First-principles data

## moganite (silicon(IV) oxide)
DFT-PBE results
atomic volume: 13.7 Å³ per atom
observed: volume 12.67 Å³/atom (298 K, diffraction)

## elpasolite dipotassium sodium aluminum hexafluoride, +1.5% biaxial strain in the (111) plane
DFT-PBE results
atomic volume: 14.4 Å³ per atom
observed: unstrained K2NaAlF6 (Fm-3m): volume 13.36 Å³/atom (diffraction)